## monoclinic Be₂BrCl₃ [C2]
hybrid DFT (HSE06) results
volume: 23.0 Å³ per atom

## KZnAs [P-6m2]
DFT (r2SCAN) results
volume: 26.4 Å³ per atom
experiment: KZnAs (P63/mmc): volume = 26.43 Å³/atom (diffraction)